Q: What does DFT (PBEsol) give for Nb2CN in Imm2, orthorhombic?
A: The calculated bandgap energy is 0.0 eV.

Task: estimate the HSE12s result for GaZnAu2Ba in I-4m2, tetragonal.
Answer: calculated bandgap energy 0.0 eV

Task: estimate the HSE12s+SOC result for Al3Zn in C2/m, monoclinic.
Answer: calculated bandgap energy 0.0 eV

Task: estimate the PBEsol+SOC result for MoTi3C2As2 in P3m1, trigonal.
Answer: calculated bandgap energy 0.0 eV

Q: What does HSE06 hybrid DFT give for LuYB2 in P-1, triclinic?
A: The calculated bandgap energy is 0.0 eV.

Q: What does HSE06 hybrid DFT give for Al3CuMo4 in P3m1, trigonal?
A: The calculated bandgap energy is 0.0 eV.

Q: What does GW (G0W0@r2SCAN) give for SrPdTe in F-43m?
A: The calculated bandgap energy is 0.7 eV.

Task: estimate the HSE06 hybrid DFT result for WMoTi4C4 in Pm, monoclinic.
Answer: calculated bandgap energy 0.0 eV

Task: estimate the HSE06 hybrid DFT result for Hf2Zr3MoN6 in P-62m.
Answer: calculated bandgap energy 0.0 eV

Task: estimate the HSE06 hybrid DFT result for In3Al2P5 in I-4m2.
Answer: calculated bandgap energy 2.1 eV
Experiment gives In3Al2P5 (alloy, P63mc) a band gap of 2.23 eV (nanostructure, 300 K, photoluminescence).

Task: estimate the DFT (PBEsol) result for Cu2SrTe2 in Fmmm, orthorhombic.
Answer: calculated bandgap energy 0.2 eV

Q: What does WC give for Al2CuAsS2 in I-4m2, tetragonal?
A: The calculated bandgap energy is 0.8 eV.